Q: What does r2SCAN+rVV10 give for C6H16Cl2N2O3 [P21]?
A: The formation enthalpy is -0.52 eV per atom.

Q: What does r2SCAN give for CuNb2O6 [C2/m]?
A: The formation enthalpy is -2.37 eV per atom.

Q: What does r2SCAN give for HfSc₂MnS₆ [R3]?
A: The formation enthalpy is -1.82 eV per atom.

Task: estimate the r2SCAN result for Ga₁₂FeU₄ [Im3̄m].
Answer: formation enthalpy -0.39 eV per atom

Q: What does r2SCAN give for AlCrMo [I4mm]?
A: The formation enthalpy is -0.09 eV per atom.

Task: estimate the r2SCAN result for ordered Sr₁.₅Ca₀.₅PuN₃ [C2/m].
Answer: formation enthalpy -1.20 eV per atom

Task: estimate the r2SCAN+rVV10 result for Al₂MnTe₄ [I4̄2m].
Answer: formation enthalpy -0.54 eV per atom

Task: estimate the r2SCAN result for Ga₆IrY [P4/mmm].
Answer: formation enthalpy -0.48 eV per atom

Q: What does r2SCAN give for Ga₂IrRh [P4/mmm]?
A: The formation enthalpy is -0.58 eV per atom.

Task: estimate the r2SCAN result for Y5Ge3 [P63/mcm].
Answer: formation enthalpy -0.93 eV per atom
In the lab, it shows a formation enthalpy of -719 kJ/mol (give or take 0.052, at 298 K).

Q: What does r2SCAN give for Mn₂S₃ [R3̄]?
A: The formation enthalpy is -0.88 eV per atom.

Task: estimate the r2SCAN result for Pu₃NaCs₄O₁₂ [Im3̄m].
Answer: formation enthalpy -2.44 eV per atom

Q: What does r2SCAN+rVV10 give for CuSrKI₄ [P2₁/m]?
A: The formation enthalpy is -1.35 eV per atom.

Q: What does r2SCAN+rVV10 give for C₁₃H₁₈BrNO [P2₁]?
A: The formation enthalpy is -0.13 eV per atom.

Q: What does r2SCAN+rVV10 give for C8H14Cl2N10 [P-1]?
A: The formation enthalpy is -0.12 eV per atom.

Task: estimate the r2SCAN result for Li₂SiSe₃ [Cmc2₁].
Answer: formation enthalpy -1.01 eV per atom